fluorite cadmium fluoride, -1% (111) biaxial strain by DFT-r2SCAN → calculated smallest direct gap 4.006 eV [experimental value: unstrained CdF2 (Fm-3m): smallest direct gap 8.4 eV]
ordered Sr₀.₅Ca₀.₅HfO₃ (P4/mmm), external pressure of 12 GPa by DFT (LDA) → calculated smallest direct gap 3.725 eV